| formula | space group | theory | atomic volume [A^3/atom] | expt. |
|---|---|---|---|---|
| Hf5Si3N | Cmcm | r2SCAN+rVV10 | 16.2 | - |
| α-magnesium antimonide | - | r²SCAN | 26.2 | volume = 26.18 Å³/atom (diffraction) |
| tetragonal zirconyl sulfate | I-4m2 | PBEsol | 12.7 | - |
| hexagonal NaTe | P6_3/mmc | r2SCAN+rVV10 | 31.6 | - |
| cubic AcRu4P12 | Im-3 | r²SCAN | 15.7 | - |
| monoclinic Sb2OSeS | C2/m | r2SCAN+D4 | 23.1 | - |
| rhombohedral ZrTaN3 | R3c | r²SCAN | 12.1 | - |
| monoclinic Cu2Ga2Te3S | Pc | r2SCAN+rVV10 | 24.6 | - |
| orthorhombic ScNiGe | Pnma | r²SCAN | 15.4 | - |
| hexagonal Zr6FeSn2 | P-62m | r²SCAN | 21.6 | - |
| triclinic GaN5S5Cl4 | P1 | r2SCAN+D4 | 21.6 | - |
| trigonal Pb2Pt3Se6 | P3m1 | HSE06 | 25.8 | - |
| cubic Ni2BeSi | Fm-3m | PBE | 10.1 | - |
| monoclinic zinc oxalate | P2_1/c | r2SCAN+rVV10 | 10.0 | - |
| Mo2SbS2 | P21/m | r²SCAN | 19.2 | volume = 18.68 Å³/atom (diffraction) |
| TiOF2 | P4/mmm | vdW-DF3-opt2 | 14.1 | - |